Task: estimate the r2SCAN meta-GGA result for SrCaTi2O6 (space group P4mm) (+1.2% biaxial strain in the (001) plane) (remark: doubtful).
Answer: harmonic average of the effective mass of holes over crystal directions 1.200 m_0, strain energy 3.300 meV per atom and average in-plane stress (σ$_{xx}$ + σ$_{yy}$)/2 (tensile > 0) 4.301 GPa

Task: estimate the RPBE result for orthorhombic La$_{2}$LuTaO$_{7}$ (space group Cmmm, orthorhombic) (remark: doubtful: the result may have an error that comes from the set-up or the analysis).
Answer: electron effective mass 0.74 m_0

Q: What does DFT (PBEsol) give for layered LiTiO$_{2}$?
A: The theoretical density is 4.069 g/cm3, the average nearest-neighbor distance ⟨d$_{NN}$⟩ is 2.055 Å, the lattice constant a is 2.878 Å, the c-axis lattice parameter is 14.81 Å and the average distance from the Ti site to its 6 nearest neighbors is 2.040 Å.
When LiTiO2 (Fm-3m) is measured, the density is 3.8 g/cm³ (powder, cubic, disordered Li and Ti).

Q: What does DFT (PBE) give for tetragonal LiCuCl$_{2}$ (space group P4/mmm, tetragonal)?
A: The volume is 17 A^3/atom.

Q: What does DFT (PBEsol) give for trigonal Rb$_{3}$As$_{5}$O$_{9}$ (space group P31m, trigonal)?
A: The volume is 21 A^3/atom.

Task: estimate the PET-OMat-S (machine-learned potential) result for tetragonal TiWRuCu (space group P4mm, tetragonal).
Answer: formation energy from the elements 0.0 eV atom⁻¹

Task: estimate the DFT (PBE) result for vacancy-ordered double perovskite cesium hafnium chloride ((110) biaxial strain, ε = +1.5%).
Answer: theoretical smallest valence-to-conduction band gap at the same k-point 4.219 eV
Measurements on unstrained Cs2HfCl6 (Fm-3m) find an optical gap of 5.6 eV (powder, photoluminescence excitation maximum of the intrinsic 375 nm emission).

Q: What does MEAM (force field) give for CoFe (space group R-3m)?
A: The total-energy difference E − E_Amm2 is -26.03 meV per atom.

Task: estimate the CHGNet 0.3.0 (machine-learned potential) result for orthorhombic Ba$_{2}$MnVO$_{6}$ (space group Pmm2, orthorhombic) ((001) biaxial strain, ε = -1.5%).
Answer: volume 13 A^3/atom

Q: What does DFT (PBEsol) give for rhombohedral Cr$_{2}$OSe (space group R$\bar{3}$m, rhombohedral) (at the lattice parameters of Mn$_{2}$OSe)?
A: The electronic DOS in a window of about ±0.2 eV centered on the Fermi energy is 0.688 states/eV per atom, the average band velocity magnitude at E$_{F}$ is 2.994 10⁵ m/s, the near-E$_{F}$ spin polarization is 53.82 % and the largest on-site spin moment is 3.062 μB.

Q: What does DFT (PBEsol) give for orthorhombic Ni$_{3}$Au (space group Imm2, orthorhombic) (+1.5% biaxial (010) strain at constant perpendicular cell length)?
A: The theoretical energy band gap is 0.0 eV.

Q: What does BLYP give for tetragonal CrZrHfN$_{3}$ (space group I4mm, tetragonal) (at the lattice parameters of CrTiHfN$_{3}$)?
A: The electronic DOS in a window of about ±0.2 eV centered on the Fermi energy is 0.353 states/eV per atom, the near-E$_{F}$ spin polarization is 5.23 % and the largest on-site spin moment is 2.457 μB.

Q: What does MEAM (force field) give for orthorhombic MnCoNi$_{2}$ (space group Pmmm, orthorhombic) (-3% [100] uniaxial strain)?
A: The strain energy is 7.451 meV per atom and the uniaxial tensile stress (negative in compression) is -7.362 GPa.

Q: What does optB88-vdW give for monoclinic AsPSe$_{3}$ (space group C2/m, monoclinic)?
A: The volume is 24 A^3/atom.

Q: What does MACE-MPA-0 (machine-learned potential) give for rhombohedral Hg$_{2}$PCl (space group R3m, rhombohedral)?
A: The softest optical mode frequency at q = 0 (negative if unstable) is -25.95 1/cm.

Q: What does RPBE give for tetragonal NiAgIn$_{4}$ (space group I422, tetragonal) (+1% biaxial (001) strain at constant perpendicular cell length)?
A: The electronic DOS in a window of about ±0.2 eV centered on the Fermi energy is 0.508 states/eV per atom.

Q: What does HSE06@PBE give for rhombohedral ordered Si$_{0.75}$Ge$_{0.25}$O$_{2}$ (space group R$\bar{3}$, rhombohedral) ((0001) biaxial strain, ε = +3%)?
A: The theoretical smallest valence-to-conduction band gap at the same k-point is 3.648 eV.

Task: estimate the PBE+U result for monoclinic MnTaF$_{7}$ (space group P2$_{1}$/m, monoclinic).
Answer: volume 14 A^3/atom

Task: estimate the SevenNet-l3i5 (machine-learned potential) result for CoNiO2 (space group R-3m) (-3.6% biaxial strain in the (0001) plane) (remark: doubtful: it relaxed to a cell whose proportions differ from the given one's by over 8%).
Answer: volume 9 A^3/atom

Task: estimate the DFT (PBEsol) result for trigonal In$_{3}$Ga$_{2}$AlP$_{6}$ (space group P3m1, trigonal) ((0001) biaxial strain, ε = +1.2%).
Answer: strain perpendicular to the (0001) plane -0.573 %

Task: estimate the DFT (PBEsol) result for TlScF4 (space group P4/mmm) (+3% uniaxial strain along [001], other dimensions held).
Answer: softest optical mode frequency at q = 0 (negative if unstable) -66.00 1/cm, relative permittivity ε$_{r}$ (electronic contribution, averaged over directions) 2.737, n$_{avg}$ (long-wavelength limit, mean over directions) 1.655 and optical birefringence (extraordinary minus ordinary) -0.025

Task: estimate the rev-vdW-DF2 result for tetragonal Ba$_{2}$TaRuO$_{6}$ (space group P4/mmm, tetragonal).
Answer: theoretical energy band gap 0.0 eV

Q: What does SevenNet-0 (machine-learned potential) give for orthorhombic Mn$_{5}$FeSn$_{2}$ (space group Amm2, orthorhombic)?
A: The arithmetic mean of the Voigt and Reuss shear moduli is 44.06 GPa, the E$_{Hill}$ is 109.9 GPa, the Voigt-Reuss-Hill Poisson ratio ν$_{VRH}$ is 0.247, the polycrystalline P-wave velocity is 3.950 km/s, the transverse elastic wave velocity in the polycrystal is 2.290 km/s and the Θ$_{D}$ (elastic) is 313.7 K.

Task: estimate the PBEsol+D3(BJ) result for tetragonal ordered Li$_{3}$OCl$_{0.5}$Br$_{0.5}$ (space group P4/mmm, tetragonal).
Answer: volume 11 A^3/atom

Q: What does DFT (PBEsol) give for In3GaPAs3 (space group Pmm2) (-3% biaxial strain in the (001) plane)?
A: The strain energy is 13.58 meV per atom and the average in-plane stress (σ$_{xx}$ + σ$_{yy}$)/2 (tensile > 0) is -2.832 GPa.

Q: What does DFT-LDA give for trigonal ordered Sn$_{0.125}$Si$_{0.875}$C (space group P3m1, trigonal)?
A: The electron effective mass is 0.41 m_0.

Task: estimate the DFT (PBEsol) result for hexagonal Ta$_{2}$Al$_{3}$C$_{4}$ (space group P6$_{3}$/mmc, hexagonal) (under 2.5 GPa).
Answer: electronic DOS in a window of about ±0.4 eV centered on the Fermi energy 0.139 states/eV per atom

Q: What does DFT-LDA give for trigonal VPt$_{3}$SSe$_{7}$ (space group P3m1, trigonal)?
A: The volume is 20 A^3/atom.

Q: What does PET-MAD-S 1.6 (machine-learned potential) give for orthorhombic AuCuSn$_{2}$ (space group Imm2, orthorhombic) ((100) biaxial strain, ε = -3%)?
A: The volume is 20 A^3/atom.

Task: estimate the DFT (PBE) result for ScAlO3 (space group R-3) (R3 order with 64% unlike pairs) (remark: doubtful).
Answer: electron effective mass 3.81 m_0

Task: estimate the DFT (PBEsol) result for Li2LaIn (space group Fm-3m).
Answer: theoretical density 5.119 g/cm3, average nearest-neighbor distance ⟨d$_{NN}$⟩ 3.044 Å, lattice constant a 7.029 Å and average distance from the La site to its 8 nearest neighbors 3.044 Å

Task: estimate the DFT (PBEsol) result for a nanosheet of platinum diselenide (PtSe$_{2}$) (+2.4% in-plane uniaxial strain perpendicular to the shortest lattice vector, other dimensions fixed).
Answer: E$_{vac}$ − E$_{CBM}$ 4.4 eV